- L10 FeNi in P4/mmm, no. 123, -3% uniaxial strain parallel to [110]: PBEsol magnetization M 1.55 Bohr magnetons per atom [experimental value: unstrained Fe0.5Ni0.5 (alloy, Fm-3m): saturation moment per atom = 1.65 μB (magnetisation)]
- monoclinic Tl2SnTe3 in C2/m, no. 12, ε_biax = +2.4% in the (001) plane: rev-vdW-DF2 longest Te–neighbour distance in the first coordination sphere 2.874 angstrom, εzz (z normal to the (001) plane) -1.738 %